LDA gives Cu2CrS4 [P-42m] (+2% biaxial strain in the (001) plane) a V/N of 19.0 Å^3/atom. r2SCAN gives NbFe2In [Fm-3m] (+2% isotropic strain within the (110) plane) a V/N of 14.5 Å^3/atom. r2SCAN gives L12 trinickel aluminide (+3.6% isotropic strain within the (110) plane) a V/N of 11.5 Å^3/atom. In experiments on Mg2Si (Fm-3m), the volume is 21.22 Å³/atom (diffraction). PBEsol gives magnesium silicide [Fm-3m] a V/N of 21.1 Å^3/atom.